DFT results

PtSiTi (P-62m); r2SCAN meta-GGA; a-axis lattice constant: 6.386 angstrom; lattice parameter c: 3.780 angstrom; D_calc: 10.11 g cm⁻³; average nearest-neighbour interatomic distance: 2.493 angstrom
ordered Zr0.5Ti0.5O2 (I4_1md), P = 9 GPa; DFT (PBEsol); a-axis lattice constant: 6.578 angstrom; lattice parameter c: 6.148 angstrom; D_calc: 5.070 g cm⁻³; average nearest-neighbour interatomic distance: 1.944 angstrom; d_min(Zr–first shell): 2.029 angstrom; longest center-to-vertex distance in the Zr coordination polyhedron: 2.080 angstrom; vs experiment: Zr0.5Ti0.5O2 (orthorhombic, Pbcn) at ambient pressure: density 5.15 g/cm³ (theoretical density from unit cell)
AuNa3Te2 (I4_132), +1.2% strain applied along the [111] axis; HSE06 hybrid DFT; a-axis lattice constant: 11.43 angstrom; D_calc: 4.638 g cm⁻³; average nearest-neighbour interatomic distance: 2.895 angstrom; d_min(Na–first shell): 3.185 angstrom; longest center-to-vertex distance in the Na coordination polyhedron: 3.575 angstrom; mean transverse strain ε_trans: -0.338 %
C16H4F6N2S2 (P-1); HSE06+D3; a-axis lattice constant: 3.834 angstrom; lattice parameter b: 6.098 angstrom; lattice parameter c: 15.85 angstrom; D_calc: 1.829 g cm⁻³; average nearest-neighbour interatomic distance: 1.297 angstrom; vs experiment: a = 3.744, b = 6.07, c = 15.84 Å (single crystal, 93.2 K, single-crystal X-ray diffraction, on the paper's own axes)
MoNi5Al4 (P4/mmm), +1% biaxial strain in the (001) plane; r2SCAN meta-GGA; a-axis lattice constant: 2.813 angstrom; lattice parameter c: 15.17 angstrom; D_calc: 6.882 g cm⁻³; average nearest-neighbour interatomic distance: 2.481 angstrom; d_min(Ni–first shell): 2.453 angstrom; longest center-to-vertex distance in the Ni coordination polyhedron: 2.932 angstrom
As2BaCo6 (P4/mmm), under biaxial strain of +2.4% in the (001) plane; DFT (PBEsol); a-axis lattice constant: 3.778 angstrom; lattice parameter c: 9.472 angstrom; D_calc: 7.872 g cm⁻³; average nearest-neighbour interatomic distance: 2.444 angstrom; d_min(As–first shell): 2.317 angstrom; longest center-to-vertex distance in the As coordination polyhedron: 2.317 angstrom
perovskite LaNiO3 (R-3c), under biaxial strain of -1.5% in the (0001) plane; r2SCAN meta-GGA; a-axis lattice constant: 5.344 angstrom; lattice parameter c: 13.25 angstrom; D_calc: 7.470 g cm⁻³; average nearest-neighbour interatomic distance: 2.021 angstrom; d_min(O–first shell): 1.907 angstrom; longest center-to-vertex distance in the O coordination polyhedron: 1.907 angstrom; vs experiment: unstrained LaNiO3 (R-3c): a = 5.452, c = 13.157 Å (295 K, X-ray powder diffraction); unstrained LaNiO3 (perovskite, R-3c): density 7.212 g/cm³ (from unit-cell volume)
Sc2InGa2N5 (R3m), at 1.5 GPa; r2SCAN meta-GGA; a-axis lattice constant: 3.136 angstrom; lattice parameter c: 38.13 angstrom; D_calc: 6.352 g cm⁻³; average nearest-neighbour interatomic distance: 2.195 angstrom; d_min(Sc–first shell): 2.214 angstrom; longest center-to-vertex distance in the Sc coordination polyhedron: 2.238 angstrom
IrCoRhAl4 (Amm2), -1% biaxial strain in the (001) plane; r2SCAN meta-GGA; a-axis lattice constant: 4.105 angstrom; lattice parameter b: 5.639 angstrom; lattice parameter c: 8.408 angstrom; D_calc: 7.883 g cm⁻³; average nearest-neighbour interatomic distance: 2.498 angstrom; d_min(Al–first shell): 2.469 angstrom
Ga2Al4N3P3 (Cm), -1% biaxial strain in the (100) plane; HSE06 hybrid DFT; a-axis lattice constant: 18.26 angstrom; lattice parameter b: 3.452 angstrom; lattice parameter c: 5.638 angstrom; D_calc: 3.574 g cm⁻³; average nearest-neighbour interatomic distance: 2.015 angstrom; d_min(Al–first shell): 1.873 angstrom
CsAuF6 (R-3); HSE06 hybrid DFT; a-axis lattice constant: 8.103 angstrom; lattice parameter c: 8.195 angstrom; D_calc: 4.745 g cm⁻³; average nearest-neighbour interatomic distance: 2.060 angstrom; vs experiment: a = 7.81 Å (powder XRD)
Hg2Te3Zn (P-3m1); r2SCAN meta-GGA; a-axis lattice constant: 4.212 angstrom; lattice parameter c: 10.41 angstrom; D_calc: 8.814 g cm⁻³; average nearest-neighbour interatomic distance: 2.951 angstrom
TaW7 (C2/m), -1.6% uniaxial strain along [100]; r2SCAN meta-GGA; a-axis lattice constant: 5.422 angstrom; lattice parameter b: 9.047 angstrom; lattice parameter c: 5.300 angstrom; D_calc: 19.02 g cm⁻³; average nearest-neighbour interatomic distance: 2.710 angstrom; d_min(W–first shell): 2.707 angstrom
Ca3CuRh (P2_1/m), under biaxial strain of +0.8% in the (100) plane; r2SCAN meta-GGA; a-axis lattice constant: 7.717 angstrom; lattice parameter b: 4.291 angstrom; lattice parameter c: 8.212 angstrom; D_calc: 3.827 g cm⁻³; average nearest-neighbour interatomic distance: 2.832 angstrom; d_min(Cu–first shell): 2.343 angstrom
ordered BaZn3.5Cd0.5 (P-4m2), -1% strain applied along the [110] axis; r2SCAN meta-GGA; a-axis lattice constant: 4.532 angstrom; lattice parameter c: 11.08 angstrom; D_calc: 6.166 g cm⁻³; average nearest-neighbour interatomic distance: 2.818 angstrom; d_min(Ba–first shell): 3.452 angstrom; longest center-to-vertex distance in the Ba coordination polyhedron: 3.938 angstrom
AsLaSeSr (R3m); HSE06 hybrid DFT; a-axis lattice constant: 4.408 angstrom; lattice parameter c: 21.68 angstrom; D_calc: 5.194 g cm⁻³; average nearest-neighbour interatomic distance: 3.076 angstrom
C4Ga4Si (P6_3mc), under biaxial strain of +1.5% in the (0001) plane; HSE06 hybrid DFT; a-axis lattice constant: 3.349 angstrom; lattice parameter c: 22.54 angstrom; D_calc: 5.385 g cm⁻³; average nearest-neighbour interatomic distance: 1.976 angstrom; d_min(C–first shell): 1.882 angstrom; longest center-to-vertex distance in the C coordination polyhedron: 2.189 angstrom
V4CoNi3Si4 (Pmm2); r2SCAN meta-GGA; a-axis lattice constant: 3.804 angstrom; lattice parameter b: 3.809 angstrom; lattice parameter c: 11.08 angstrom; D_calc: 5.702 g cm⁻³; average nearest-neighbour interatomic distance: 2.311 angstrom; d_min(V–first shell): 2.289 angstrom
MoNb5Sn2 (P-4m2); r2SCAN meta-GGA; a-axis lattice constant: 5.256 angstrom; lattice parameter c: 5.279 angstrom; D_calc: 9.086 g cm⁻³; average nearest-neighbour interatomic distance: 2.698 angstrom; d_min(Nb–first shell): 2.609 angstrom; longest center-to-vertex distance in the Nb coordination polyhedron: 3.251 angstrom
Nb5W4 (I4/mmm), under biaxial strain of -0.5% in the (001) plane; r2SCAN meta-GGA; a-axis lattice constant: 9.681 angstrom; lattice parameter c: 3.240 angstrom; D_calc: 13.12 g cm⁻³; average nearest-neighbour interatomic distance: 2.769 angstrom; d_min(Nb–first shell): 2.772 angstrom; longest center-to-vertex distance in the Nb coordination polyhedron: 3.321 angstrom
AuCaLaSSe2 (Cmcm), P = 6 GPa; r2SCAN meta-GGA; a-axis lattice constant: 4.023 angstrom; lattice parameter b: 12.99 angstrom; lattice parameter c: 10.48 angstrom; D_calc: 6.864 g cm⁻³; average nearest-neighbour interatomic distance: 2.657 angstrom; d_min(Au–first shell): 2.543 angstrom
stannous telluride (SnTe) (Pnma), under biaxial strain of +1.6% in the (100) plane; r²SCAN+rVV10; a-axis lattice constant: 12.18 angstrom; lattice parameter b: 4.497 angstrom; lattice parameter c: 4.853 angstrom; D_calc: 6.153 g cm⁻³; average nearest-neighbour interatomic distance: 2.951 angstrom; d_min(Te–first shell): 2.951 angstrom; vs experiment: unstrained SnTe (Fm-3m): density 6.48 g/cm³
PdV5 (C2/m); r2SCAN meta-GGA; a-axis lattice constant: 9.424 angstrom; lattice parameter b: 3.042 angstrom; lattice parameter c: 5.936 angstrom; D_calc: 7.438 g cm⁻³; average nearest-neighbour interatomic distance: 2.555 angstrom; conventional unit-cell parameter β: 108.7 deg
Hf4MnRh3 (P4/mmm), +1.6% strain applied along the [110] axis; r2SCAN meta-GGA; a-axis lattice constant: 3.271 angstrom; lattice parameter c: 12.62 angstrom; D_calc: 13.26 g cm⁻³; average nearest-neighbour interatomic distance: 2.754 angstrom; d_min(Hf–first shell): 2.736 angstrom; longest center-to-vertex distance in the Hf coordination polyhedron: 3.271 angstrom
Co2P2Zr (P-3m1); r2SCAN meta-GGA; a-axis lattice constant: 3.646 angstrom; lattice parameter c: 6.040 angstrom; D_calc: 6.473 g cm⁻³; average nearest-neighbour interatomic distance: 2.274 angstrom
C9H5N (P-1), P = 4 GPa; r²SCAN+D3(BJ); a-axis lattice constant: 3.436 angstrom; lattice parameter b: 8.230 angstrom; lattice parameter c: 9.891 angstrom; D_calc: 1.591 g cm⁻³; average nearest-neighbour interatomic distance: 1.144 angstrom; d_min(C–first shell): 1.077 angstrom
BeHg3S3Te (Amm2); HSE06 hybrid DFT; a-axis lattice constant: 4.162 angstrom; lattice parameter b: 8.149 angstrom; lattice parameter c: 11.74 angstrom; D_calc: 6.963 g cm⁻³; average nearest-neighbour interatomic distance: 2.374 angstrom
CoAu2SnIn (P3m1), no spin; DFT (PBEsol); a-axis lattice constant: 4.458 angstrom; lattice parameter c: 5.420 angstrom; D_calc: 12.22 g cm⁻³; average nearest-neighbour interatomic distance: 2.655 angstrom
In2B3N5 (I-4m2), at 8 GPa; r2SCAN meta-GGA; a-axis lattice constant: 2.821 angstrom; lattice parameter c: 22.17 angstrom; D_calc: 6.252 g cm⁻³; average nearest-neighbour interatomic distance: 1.758 angstrom; d_min(In–first shell): 2.055 angstrom; longest center-to-vertex distance in the In coordination polyhedron: 2.090 angstrom
AuGaSc (P-6m2); r2SCAN meta-GGA; a-axis lattice constant: 4.400 angstrom; lattice parameter c: 3.282 angstrom; D_calc: 9.408 g cm⁻³; average nearest-neighbour interatomic distance: 2.701 angstrom; shortest Au nearest-neighbor distance: 2.540 angstrom
Cd3In2Al (Cmmm), -2.4% biaxial strain in the (001) plane; r2SCAN meta-GGA; a-axis lattice constant: 5.112 angstrom; lattice parameter b: 17.12 angstrom; lattice parameter c: 3.111 angstrom; D_calc: 7.240 g cm⁻³; average nearest-neighbour interatomic distance: 2.956 angstrom; d_min(In–first shell): 3.111 angstrom
ordered ScGa2Al0.5In0.5O6 (C2), +2% strain applied along the [100] axis; r2SCAN meta-GGA; a-axis lattice constant: 9.852 angstrom; lattice parameter b: 8.988 angstrom; lattice parameter c: 5.284 angstrom; D_calc: 5.054 g cm⁻³; average nearest-neighbour interatomic distance: 1.885 angstrom; d_min(Ga–first shell): 1.825 angstrom